compound; symmetry; case; method; remark; result; observed
Cl2 K1 Rb1; P4/mmm, #123; m/n superlattice, m = 1, n = 1; PET-OMAD-S (machine-learned potential); -; volume 27.7 Å³/atom; -
marcasite-type FeSe2; Pnnm, #58; -; PBE+U; -; calculated band gap 0.79 eV; band gap = 1.0 eV (orthorhombic)
Sc1 Si4 Sr1; I-4m2, #119; -; PBEsol; -; formation energy -0.38 eV/atom; -
Pt1 Se2; -; 2D sheet, 2L, θ = 0°, Se aligned over a deeper Se atom; LDA (VWN); -; calculated band gap 0.16 eV; -
N2 Ti1 Zr1; C2/m, #12; -; PBE; doubtful: it includes the strain energy of another functional's geometry; formation energy -1.70 eV/atom; -
chalcopyrite AgGaSe2; I-42d, #122; -; r²SCAN+D3(BJ); -; calculated band gap 0.89 eV; band gap = 1.8 eV
Mg1 Se2 Zn1; Pca21, #29; m/n superlattice, m = 2, n = 2; PBEsol; -; electron effective mass 0.15 m_e; -
N2 Nb1 Ta1; P-6m2, #187; -; WC; -; density of states within about 0.4 eV of the Fermi level 0.098 states/eV per atom; -
Co1 Ir1; P-6m2, #187; m/n superlattice, m = 1, n = 1; PBEsol; "not the ground state; doubtful"; "Drude plasma energy (mean over directions) 6.421 eV; Drude plasma energy (along c) 6.640 eV; resistivity times mean free path, ρλ (along c) 3.802 10⁻¹⁶ Ω m²"; -
Al1 B1 In2 N4; P3m1, #156; m/n superlattice, m = 1, n = 1; r2SCAN; doubtful: it includes the strain energy of another functional's geometry; formation energy -0.28 eV/atom; -
Ga2SeS; -; sheet, two layers, parallel, S over Se; rSCAN; doubtful; electron affinity 3.63 eV; -
Al1 Ti1; P4/nmm, #129; m/n superlattice, m = 2, n = 2; PBEsol; -; volume 16.1 Å³/atom; -
ScY2GaN4; R-3m; -; AM05; -; hole mass (harmonic mean over directions) 0.556 m_e; -
cubic perovskite LaAlO3; -; -; HSE06; -; calculated band gap 4.81 eV; LaAlO3 (rhombohedral perovskite, R-3c): band gap = 5.5 eV (single crystal, 300 K, VUV optical absorption)
Ge1 Pb1 Si1 Sn1; Pm, #6; m/n superlattice, m = 1, n = 1; PBEsol; -; volume 29.0 Å³/atom; -
Ga2TeSe; -; sheet; HSE06@PBE; doubtful; electron affinity 3.85 eV; -